With HSE, we obtain for rhombohedral ZnIn2S4 in R3m, #160 a calculated energy band gap of 1.19 eV. Measurements on ZnIn2S4 (R3m) find an optical gap of 2.99 eV (from a fit that assumes a direct allowed transition, at 91 K, by optical absorption, on a single crystal).
With LDA, we obtain for a nanosheet of InSb3Se3Te3 in Cm, #8 (1-layer) (remark: doubtful: it includes the strain energy of another functional's geometry) a formation energy of -0.15 eV/atom.